{"compound": "BaCdSbF", "space_group": "P4/nmm", "method": "GGA-PBEsol", "formation energy per atom [eV/atom]": -1.92}
{"compound": "PtSi", "space_group": "P63/mmc", "experiment": "PtSi (Pnma): formation enthalpy -120 kJ/mol (298.15 K)", "method": "GGA-PBEsol", "remark": "doubtful: it includes the strain energy of another functional's geometry", "formation energy per atom [eV/atom]": -0.60}
{"compound": "CoAg", "space_group": "Pm-3m", "method": "GGA-PBEsol", "formation energy per atom [eV/atom]": 0.55}
{"compound": "Hf2Mo3SiCN3", "space_group": "Imm2", "method": "PET-MAD-S 1.6 (machine-learned potential)", "formation energy per atom [eV/atom]": -0.63}
{"compound": "CaTiO2S", "space_group": "P4/mmm", "method": "MACE-MPA-0 (machine-learned potential)", "formation energy per atom [eV/atom]": -2.55}
{"compound": "rock-salt HfC", "space_group": "Fm-3m", "experiment": "formation enthalpy -219 kJ/mol (NaCl type)", "method": "r²SCAN", "remark": "doubtful: it includes the strain energy of another functional's geometry", "formation energy per atom [eV/atom]": -1.13}
{"compound": "Ba4Se3S", "space_group": "Pm-3m", "method": "MACE-MPA-0 (machine-learned potential)", "formation energy per atom [eV/atom]": -2.05}
{"compound": "YScInN3", "space_group": "P-3m1", "system": "P-3m1 ordered phase, 0% dissimilar pairs", "method": "optB88-vdW", "remark": "doubtful: it includes the strain energy of another functional's geometry", "formation energy per atom [eV/atom]": -1.35}
{"compound": "MgPd5P", "space_group": "P4/mmm", "method": "GGA-PBE", "remark": "doubtful: it includes the strain energy of another functional's geometry", "formation energy per atom [eV/atom]": -0.57}
{"compound": "NaAuTe", "space_group": "P6_3/mmc", "method": "PBEsol+D3(BJ)", "remark": "doubtful: it includes the strain energy of another functional's geometry", "formation energy per atom [eV/atom]": -0.45}
{"compound": "CsCl-type MnPd", "method": "SevenNet-l3i5 (machine-learned potential)", "remark": "not the ground state", "formation energy per atom [eV/atom]": -0.22}
{"compound": "PbSiCSn", "space_group": "R3m", "method": "GGA-PBE", "remark": "doubtful: it includes the strain energy of another functional's geometry", "formation energy per atom [eV/atom]": 0.53}
{"compound": "Sr3CoRuO6", "space_group": "C2/c", "method": "PBE+U", "formation energy per atom [eV/atom]": -2.40}
{"compound": "TmFe6Al6", "space_group": "Immm", "method": "GGA-PBE", "formation energy per atom [eV/atom]": -0.39}
{"compound": "Ta2V3CN4", "space_group": "P3m1", "method": "r²SCAN", "remark": "doubtful: it includes the strain energy of another functional's geometry", "formation energy per atom [eV/atom]": -1.09}
{"compound": "NaBaZrBiO6", "space_group": "F-43m", "method": "LDA", "formation energy per atom [eV/atom]": -2.55}
{"compound": "Ge2ZrTiO6", "space_group": "Fm-3m", "method": "GGA-PBE", "formation energy per atom [eV/atom]": -2.04}
{"compound": "Co2PdNi3", "space_group": "P3m1", "method": "revTPSS", "remark": "doubtful: it includes the strain energy of another functional's geometry", "formation energy per atom [eV/atom]": 0.07}
{"compound": "Zr4S2Se3Te3", "space_group": "P3m1", "method": "PBE+D3(BJ)", "formation energy per atom [eV/atom]": -1.11}
{"compound": "TaVW2", "space_group": "Pmmm", "method": "PET-MAD-S 1.6 (machine-learned potential)", "formation energy per atom [eV/atom]": -0.10}
{"compound": "KNbO3", "space_group": "Amm2", "system": "started as Pm", "experiment": "formation enthalpy -1336 kJ/mol (orthorhombic perovskite, powder, 298 K, oxide melt solution calorimetry with thermochemical cycle)", "method": "WC", "remark": "doubtful: it includes the strain energy of another functional's geometry", "formation energy per atom [eV/atom]": -2.61}
{"compound": "NaBiO3", "space_group": "R3c", "method": "MACE-MPA-0 (machine-learned potential)", "formation energy per atom [eV/atom]": -1.25}
{"compound": "Ba2ZrMnO6", "space_group": "P4/mmm", "method": "BLYP", "remark": "not the ground state; doubtful: it includes the strain energy of another functional's geometry", "formation energy per atom [eV/atom]": -2.96}
{"compound": "κ-Fe3AlC", "method": "LDA", "remark": "doubtful: it includes the strain energy of another functional's geometry", "formation energy per atom [eV/atom]": -0.21}
{"compound": "W2S3Se", "space_group": "P-3m1", "method": "SevenNet-0 (machine-learned potential)", "remark": "doubtful: it includes the strain energy of another functional's geometry", "formation energy per atom [eV/atom]": -0.80}
{"compound": "MgCu6Zn", "space_group": "P4/mmm", "method": "LDA", "remark": "doubtful: it includes the strain energy of another functional's geometry", "formation energy per atom [eV/atom]": -0.05}
{"compound": "Co7Ir3", "space_group": "P3m1", "method": "PET-OMat-S (machine-learned potential)", "formation energy per atom [eV/atom]": 0.04}
{"compound": "Mg3NiSi2O8", "space_group": "Pmc2_1", "method": "GGA-PBEsol", "formation energy per atom [eV/atom]": -2.58}
{"compound": "MgZnTe2", "space_group": "R-3m", "method": "LDA", "formation energy per atom [eV/atom]": -0.44}
{"compound": "K5PS4Cl2", "space_group": "Amm2", "method": "PET-OMAD-S (machine-learned potential)", "formation energy per atom [eV/atom]": -1.30}
{"compound": "Ru5NiGe3Si3", "space_group": "Imm2", "method": "GGA-PBEsol", "formation energy per atom [eV/atom]": -0.40}
{"compound": "Zn4GeSi3P8", "space_group": "P-4", "method": "LDA", "formation energy per atom [eV/atom]": -0.30}